Simulation summary

Calculations on LiCu2Ge (space group Fm-3m) with AM05 yield a volume per atom of 12.2 A^3/atom. In the lab, it shows a volume of 12.78 Å³/atom (diffraction). With PET-OMAD-S (machine-learned potential), we obtain for platinum(II) sulfide (PtS) (space group P4<sub>2</sub>/mmc) (pressurized to 7.5 GPa) a volume per atom of 17.3 A^3/atom. As measured, PtS (P42/mmc) at ambient pressure has a volume of 18.36 Å³/atom (diffraction). With GFN1-xTB (tight binding), we obtain for In3AlP4 (space group P-4m2) a volume per atom of 25.1 A^3/atom. Calculations on body-centered cubic lithium with DFT-PBEsol yield a volume per atom of 20.2 A^3/atom. As measured, Li (Im-3m) has a volume of 21.05 Å³/atom (20 K, diffraction). With PET-MAD-S 1.6 (machine-learned potential), we obtain for fluorite-type PtGa2 (space group Fm-3m) a volume per atom of 17.5 A^3/atom. When it is measured, the volume is 17.21 Å³/atom (diffraction). With PET-OMat-S (machine-learned potential), we obtain for Ca<sub>2</sub>PI (space group R-3m) (pressurized to 2 GPa) a volume per atom of 28.4 A^3/atom. When Ca2PI (R-3m) at ambient pressure is measured, the volume is 29.75 Å³/atom (diffraction). Calculations on lanthanum hexaboride (LaB<sub>6</sub>) (space group Pm-3m) with MACE-MPA-0 (machine-learned potential) yield a volume per atom of 10.4 A^3/atom. When it is measured, the volume is 10.26 Å³/atom (diffraction). Calculations on Al<sub>2</sub>PAs (space group P3m1) with DFT-PBEsol yield a volume per atom of 21.7 A^3/atom. Calculations on half-Heusler LuPtSb (space group F-43m) with DFT-PBEsol yield a volume per atom of 22.4 A^3/atom. Calculations on Ga<sub>2</sub>PSb (space group P-4m2) with revTPSS yield a volume per atom of 24.2 A^3/atom. With SevenNet-l3i5 (machine-learned potential), we obtain for HfScN<sub>2</sub> (space group P4/nmm) (superlattice with 2/2 periodicity) a volume per atom of 11.6 A^3/atom. Calculations on CuAl<sub>4</sub> (space group I4/mmm) with DFT-PBEsol yield a volume per atom of 14.9 A^3/atom.